DFT results

| Crystal | Symmetry | Case | Functional | Remark | Result | measured |
|---|---|---|---|---|---|---|
| rhombohedral TaWC2 | R-3m, #166 | - | LAK | - | near-Fermi-level density of states (DOS, window half-width ≈ 0.2 eV) 0.347 states/eV per atom; mean magnitude of the group velocity on the Fermi surface 7.907 10⁵ m/s | - |
| orthorhombic ordered W0.5Mo0.5Se3 | Pmma, #51 | 2 GPa | PBE+D3(BJ) | - | unit cell dimension a 9.144 Å; length of lattice vector b 9.099 Å; c-axis length 5.779 Å; ρ 5.206 g/cm^3; ⟨dNN⟩ 2.332 Å; shortest center-to-vertex distance in the Mo coordination polyhedron 2.235 Å | - |
| orthorhombic Ta6NbC7 | Immm, #71 | +2% (010) biaxial strain, out-of-plane dimension fixed | PET-OMat-S (machine-learned potential) | - | ΔE vs. the undeformed cell 20.28 meV/atom; avg. in-plane stress (+ = tension) 13.64 GPa | - |
| CrBr3 | - | ultrathin sheet, both in-plane lattice constants changed by +1.5% | optB86b-vdW | - | VBM depth below vacuum 6.41 eV | - |
| Zr3Ge3N8 | R3 | +2.4% biaxial strain in the (0001) plane, other dimensions held | SevenNet-l3i5 (machine-learned potential) | doubtful: it relaxed to a cell whose proportions differ from the given one's by over 8% | ΔE vs. the undeformed cell 11.19 meV/atom; avg. in-plane stress (+ = tension) 5.129 GPa | - |
| rhombohedral TiMnO3 | R3c, #161 | - | PBEsol | not the ground state | maximum local spin moment 3.915 μB | ordered moment = 3.9 μB (for Mn, 2 K, neutron diffraction) |
| rhombohedral Sc2GaAlO6 | R3, #146 | - | LDA | - | hole conductivity effective mass (directional harmonic mean) 1.792 m_0 | - |
| WC-type TaAs | - | - | PBEsol | - | calculated energy band gap 0.00 eV | - |
| B82 Ni2In | - | - | PBE | - | E_form -0.03 eV/atom | - |
| monoclinic ordered Ge0.5Si0.5O2 | Cm, #8 | biaxial ε∥ = -1%, (100) plane | HSE06@PBE | - | calculated lowest direct bandgap 6.259 eV | - |
| hexagonal ordered Si0.25Ge0.75 | P-6m2, #187 | -1% strain applied along the [1-100] axis | MACE-MPA-0 (machine-learned potential) | - | ΔE vs. the undeformed cell 0.843 meV/atom; σ (uniaxial, tension positive) -1.189 GPa | - |
| tetragonal Rb2Ca2AsSb | P4mm, #99 | - | r²SCAN | doubtful: it includes the strain energy of another functional's geometry | E_form -1.01 eV/atom | - |
| tetragonal ScHfCu2 | P4/mmm, #123 | +0.5% strain applied along the [100] axis | PBEsol | - | c-axis length 6.453 Å; ρ 8.822 g/cm^3; ⟨dNN⟩ 2.760 Å; shortest center-to-vertex distance in the Cu coordination polyhedron 2.742 Å; first-shell Cu bond distance (max.) 3.349 Å; mean lateral strain ε_lat -0.220 % | - |
| monoclinic ordered Si0.875Ge0.125 | Cm, #8 | - | HSE06@PBE | - | calculated lowest direct bandgap 1.234 eV | - |
| cubic ScGaO3 | Pm-3m, #221 | - | GW (G0W0 from PBE) | - | calculated energy band gap 2.69 eV | - |
| tetragonal ordered Cd0.5Hg0.5S | P-4m2, #115 | shear strain of +4.5% between the [110] and [001] directions | r²SCAN | - | lowest optical phonon frequency at Γ (imaginary shown as negative) 31.25 cm⁻¹ | - |
| orthorhombic Mg4H7F | Amm2, #38 | - | PBEsol | - | V/N 10.2 A^3/atom | - |
| VW2CN2 | Cm | -3% biaxial strain in the (010) plane | PBEsol | - | near-Fermi-level density of states (DOS, window half-width ≈ 0.2 eV) 0.309 states/eV per atom; ΔE vs. the undeformed cell 53.25 meV/atom; avg. in-plane stress (+ = tension) -30.12 GPa | - |
| cubic PbTiO3 | Pm-3m, #221 | - | PBE | - | hole conductivity effective mass (directional harmonic mean) 0.416 m_0 | - |
| β-InSe | P63/mmc | +1.5% biaxial strain in the (0001) plane | PBE+D3(BJ) | - | ΔE vs. the undeformed cell 2.752 meV/atom; avg. in-plane stress (+ = tension) 1.054 GPa | - |
| trigonal EuCd2As2 | P-3m1, #164 | - | LDA | - | calculated energy band gap 0.00 eV | - |
| tetragonal Cu2PbGeSe4 | I-4, #82 | biaxial ε∥ = -4.5%, (001) plane | PBE | - | unit cell dimension a 5.629 Å; c-axis length 12.77 Å; ρ 5.931 g/cm^3; ⟨dNN⟩ 2.506 Å; shortest center-to-vertex distance in the Cu coordination polyhedron 2.450 Å; first-shell Cu bond distance (max.) 2.476 Å | - |
| rhombohedral ZnS | R3m, #160 | shear strain of +1.5% between the [11-20] and [0001] directions | Stillinger-Weber (force field) | - | ΔE vs. the undeformed cell 0.286 meV/atom; σ_shear 0.307 GPa | - |
| SnSSe | - | ultrathin sheet, uniaxial strain εyy = +2.25%, y in-plane and ⊥ shortest lattice vector | rev-vdW-DF2 | - | CBM effective mass 0.36 m_0 | - |
| tetragonal HfZrGeSiO8 | I-4, #82 | -2.4% strain applied along the [001] axis | PBE | - | V/N 10.2 A^3/atom | - |
| monoclinic ScIn4GaN6 | C2/m, #12 | biaxial ε∥ = -2.4%, (001) plane | PBEsol | - | ΔE vs. the undeformed cell 15.30 meV/atom; avg. in-plane stress (+ = tension) -8.939 GPa | - |
| trigonal NbMo3C2N2 | P3m1, #156 | - | PET-MAD-S 1.6 (machine-learned potential) | - | V/N 10.5 A^3/atom | - |
| monoclinic ordered Hf0.4Zr0.6N | C2/m, #12 | - | PBEsol | - | V/N 11.6 A^3/atom | - |
| rhombohedral Hf2CSi | R-3m, #166 | +2% (0001) biaxial strain, out-of-plane dimension fixed | SevenNet-0 (machine-learned potential) | - | ΔE vs. the undeformed cell 13.25 meV/atom; avg. in-plane stress (+ = tension) 6.466 GPa | - |
| trigonal CoNi2Si6 | P-3m1, #164 | +2.4% strain applied along the [0001] axis | PBEsol | - | calculated energy band gap 0.00 eV | - |
| LiCrS2 | C2/m | - | MACE-MPA-0 (machine-learned potential) | - | modulus of rigidity (Hill average) 38.39 GPa; modulus of elasticity (Hill average) 96.71 GPa; ν_VRH 0.259; isotropic aggregate VP 6.086 km s⁻¹; transverse sound velocity vt of the polycrystalline aggregate 3.469 km s⁻¹; θD from elastic constants 455.4 K | - |
| Mg2LaMn9 | P63/mmc | - | PBE | - | V/N 15.1 A^3/atom | - |